Simulation summary

Crystal & Symmetry & System & measured & Theory & Remark & Cell volume per atom [Å3/atom] \\
\hline
RbVN2 & Fd-3m, cubic & - & - & DFT-PBEsol & - & 17.4 \\
SrCaPtAu & C2 & - & - & optPBE-vdW & - & 26.4 \\
ScTiO & P4/nmm, tetragonal & - & - & optB86b-vdW & - & 13.2 \\
Y3PdAg2 & P-3m1, trigonal & - & - & DFT (LDA) & - & 21.5 \\
Ta5Pt3 & Cmmm & - & - & r2SCAN+SOC & - & 16.7 \\
chalcostibite CuSbS2 & - & uniaxial [001] strain of -0.5% & unstrained CuSbS2 (Pnma): volume 20.70 Å³/atom (diffraction) & PET-OMat-S (machine-learned potential) & - & 21.2 \\
BaZnGa & P-6m2, hexagonal & - & - & DFT-PBEsol & - & 27.4 \\
Nb3CN2 & Amm2, orthorhombic & - & - & optPBE-vdW & - & 11.9 \\
CTe2 & Pa-3, cubic & under 6 GPa pressure & - & rev-vdW-DF2 & - & 26.8 \\
epsilon-Co3N & - & uniaxial [0001] strain of +1.5% & - & hybrid DFT (HSE06) & doubtful: the cell isn't fully relaxed & 11.2 \\
VRh2 & Cmcm & - & - & hybrid DFT (HSE06) & - & 13.3 \\
Ag & Fm-3m, cubic & - & volume 16.87 Å³/atom (diffraction) & SCC-DFTB (tight binding) & - & 19.3 \\